We ran DFT-PBE on Ca2SnTiO6 (P4/mmm) and found that its mean electron mass is 0.67 m_e.
We ran DFT (LDA) on HgTe7Zn6 (No. 160) and found that its mean electron mass is 0.06 m_e.
We ran DFT-PBEsol on Br2CaH12O6 (No. 150) (uniaxially strained by +0.5% along [0001]) and found that its mean electron mass is 0.40 m_e.
When zinc-blende CdSe (No. 216) is calculated with r2SCAN+rVV10, the mean electron mass is 0.09 m_e. Measurements on CdSe (F-43m) find an electron mass of 0.119 m_e (film, doped, 10.5 nm, 4.2 K, cyclotron resonance).
When LiNbO3 (No. 12) (uniaxially strained by +0.5% along [010]) is calculated with DFT (LDA) (remark: doubtful), the mean electron mass is 3.53 m_e.
We ran DFT-r2SCAN on Hf2N2S (No. 164) and found that its mean electron mass is 0.44 m_e.
We ran DFT-PBE on Al2Se4Zn (No. 82) (uniaxially strained by -1% along [001]) and found that its mean electron mass is 0.18 m_e.
We ran r2SCAN+SOC on Ca2F8GeSn (No. 99) (remark: doubtful: the result may have an error that comes from the set-up or the analysis) and found that its mean electron mass is 0.74 m_e.